| Crystal | Space group | System | Functional | Remark | Volume [Å³/atom] | experiment |
|---|---|---|---|---|---|---|
| NaZn2 | Fd-3m | at 2.5 GPa | optB88-vdW | - | 17.3 | - |
| OsPAs | Pmn21 | - | PBE | - | 16.1 | - |
| cubic trizinc diphosphide | Pn-3m, cubic | at a pressure of 1.5 GPa | PBEsol | - | 17.4 | Zn3P2 (P42/nmc) at ambient pressure: volume 18.59 Å³/atom (diffraction) |
| InCuO | Cmme | at 6 GPa | SevenNet-l3i5 (machine-learned potential) | doubtful: it relaxed to a cell whose proportions differ from the given one's by over 8% | 14.1 | - |
| ReO3-type tungstia | - | - | PBE | - | 14.1 | WO3 (P21/c): volume 13.24 Å³/atom (diffraction) |
| tetragonal Cd1 Mn1 Te2 | P4/mmm, tetragonal | - | PET-OMat-S (machine-learned potential) | not the ground state | 26.9 | - |
| B2CTe | P3m1 | - | rev-vdW-DF2 | - | 12.7 | - |
| trigonal Li1 Se6 Ti3 | P-3m1, trigonal | - | PBE+D3(BJ) | - | 19.4 | - |
| rhombohedral yttrium sesquioxide | R-3c, rhombohedral | - | PBE | - | 14.8 | Y2O3 (Ia-3): volume 15.07 Å³/atom (298 K, diffraction) |
| orthorhombic Hf1 O6 Pb2 Sn1 | Pmm2, orthorhombic | - | vdW-DF-cx | - | 14.2 | - |
| tetragonal Co2 Ir1 Ta1 | P4/mmm, tetragonal | - | PBEsol | - | 12.7 | - |
| Pb2TiRuO6 | I4/m | - | MACE-MPA-0 (machine-learned potential) | - | 12.7 | - |